Calculated properties

GGA-PBEsol run on SiWO5 (Pm), +1% biaxial strain in the (001) plane finished: energy relative to the unstrained cell = 0.371 meV/atom, mean in-plane stress, positive in tension = 0.798 GPa
GGA-PBE run on hafnium zirconium niobium oxide (HfZr2NbO8) (#25), uniaxial strain ε = -3% along [100] finished: volume = 11.1 Å³/atom
LDA (VWN) run on Nb-Ru-Al compound NbRu2Al (#123), shear strain of +2.25% between the [110] and [001] directions finished: density of states within about 0.2 eV of the Fermi level = 0.310 states/eV per atom, mean Fermi velocity = 4.478 10⁵ m/s
PBE0@PBE run on Cd3Se3O10 (#4), (010) in-plane biaxial strain of -4.5% finished: calculated band gap = 5.72 eV [expt.: unstrained Cd3Se3O10 (P21): band gap = 4.39 eV (298 K, UV-vis diffuse reflectance)]
GGA-PBE run on ordered CuCl0.5Br0.5 (#156) finished: hole mass (harmonic mean over directions) = 0.669 m_e
GGA-PBE run on molybdenum telluride (MoTe2), 2D sheet finished: ionization potential = 4.89 eV
PBE+U run on lithium europium antimonide (LiEuSb) (#62) finished: largest spin moment on one atom = 6.740 μB
LAK run on ytterbium carbide (YbC6) (#194) (remark: doubtful: it includes the strain energy of another functional's geometry) finished: formation energy = -0.23 eV/atom